First-principles data

InLaS$_{2}$ (R-3m, rhombohedral) | WC | calculated E$_{gap}$ 0.00 eV
CuAu-ordered GaP$_{0.5}$As$_{0.5}$ | HSE06@PBE | calculated E$_{gap}$ 1.85 eV [lab value: GaP0.5As0.5 (alloy, F-43m): band gap 2.0 eV (300 K)]
GeSi10C5 (P3m1) | hybrid DFT (HSE06) (remark: doubtful: it includes the strain energy of another functional's geometry) | formation enthalpy 0.66 eV per atom
MoPt4Ni4 (I4/mmm) | PET-OMat-S (machine-learned potential) | lowest zone-center optical phonon frequency (negative if imaginary) 65.55 cm-1
wurtzite-stannite Cu2CdGeS4 (Pmn21), +1% biaxial strain in the (010) plane, other dimensions held | CAM-B3LYP | calculated E$_{gap}$ 4.49 eV [lab value: unstrained Cu2CdGeS4 (wurtz-stannite, Pmn21): band gap 2.0 eV (300 K, average or recommended value)]
CsKZn$_{2}$Sb$_{2}$ (P-3m1, trigonal) | DFT (PBEsol) | electron effective mass 0.05 m₀
ordered In$_{0.8}$Ga$_{0.2}$N (I4/m, tetragonal) | DFT (LDA) | calculated E$_{gap}$ 0.19 eV [lab value: In0.8Ga0.2N (alloy, P63mc): band gap 0.98 eV (film, 10 K, photoluminescence)]
ordered Na$_{0.8}$Li$_{0.2}$I (R-3m, rhombohedral) | SevenNet-0 (machine-learned potential) | bulk modulus B$_{0}$ 15 GPa
MoPt$_{3}$Si$_{2}$ (P4/mmm, tetragonal) | DFT (LDA) | D(E) averaged from about 0.2 eV below to about 0.2 eV above E$_{F}$ 0.608 states/eV per atom
Ca$_{3}$FeNb$_{2}$O$_{9}$ (P-3m1, trigonal), at 6 GPa | DFT (r2SCAN) | magnetic moment per atom 0.27 Bohr magnetons per atom
Fe$_{2}$Sb$_{3}$ (R-3c, rhombohedral) | DFT (PBEsol) | magnetic moment per atom 0.18 Bohr magnetons per atom
Zr$_{8}$Zn$_{4}$InGa$_{3}$ (Immm, orthorhombic) | DFT (r2SCAN) | unit-cell parameter a 6.099 angstrom | b-axis length 7.931 angstrom | unit cell dimension c 12.50 angstrom | ρ 7.228 g/cm³ | average nearest-neighbor distance ⟨d$_{NN}$⟩ 2.925 angstrom | shortest bond length from Zr to its first coordination sphere 2.902 angstrom
A15 Ta$_{3}$Au | RPA@r2SCAN (remark: doubtful: it includes the strain energy of another functional's geometry) | formation enthalpy -0.03 eV per atom
rhombohedral Sb$_{2}$Te$_{3}$ (R-3m, rhombohedral), +3.6% [11-20]/[1-100] shear strain | HSE06+D3 | calculated E$_{gap}$ 0.25 eV [lab value: unstrained Sb2Te3 (tetradymite, R-3m): band gap 0.3 eV (298 K)]
BaCuTeF (P4/nmm) | r2SCAN+D3(BJ) | V/N 22.5 Å3/atom
TiVMn$_{2}$S$_{8}$ (P-1, triclinic) | r2SCAN+rVV10 | V/N 18.4 Å3/atom
SnSiSSe$_{3}$ (P2$_{1}$/m, monoclinic) | HSE12 | calculated minimum direct energy gap 1.754 eV
SiBr$_{4}$ (I-43m, cubic), at 0.5 GPa | HSE06+D3 | V/N 38.6 Å3/atom [lab value: SiBr4 (P21/c) at ambient pressure: volume 33.91 Å³/atom (147 K, diffraction)]
ScSeF (Pmmn, orthorhombic) | HSE06+D3 | calculated minimum direct energy gap 2.539 eV
PtCo$_{3}$Ga$_{4}$ (R3, rhombohedral), fixed PtPd$_{3}$Ga$_{4}$ cell | DFT (PBEsol) | magnetic moment per atom 0.33 Bohr magnetons per atom
Fe$_{5}$Co$_{2}$Pt$_{2}$Ni (P4mm, tetragonal), -2.4% (100) biaxial strain | DFT (PBEsol) | magnetic moment per atom 1.84 Bohr magnetons per atom
Ti$_{2}$MoGe$_{2}$ (P4/mbm, tetragonal) | hybrid DFT (HSE06) (remark: doubtful) | elastic stiffness constant C$_{11}$ -514.7 GPa | elastic stiffness constant C$_{12}$ 1002 GPa
CH8N4O4Te (P-1), -1% biaxial strain in the (100) plane | r2SCAN+D3(BJ) | V/N 9.1 Å3/atom
Zn$_{2}$SbNi$_{3}$O$_{8}$ (R-3m, rhombohedral) | DFT (PBEsol) (remark: not the ground state; without LO-TO splitting) | maximum zone-center phonon frequency (no LO-TO splitting) 654 cm-1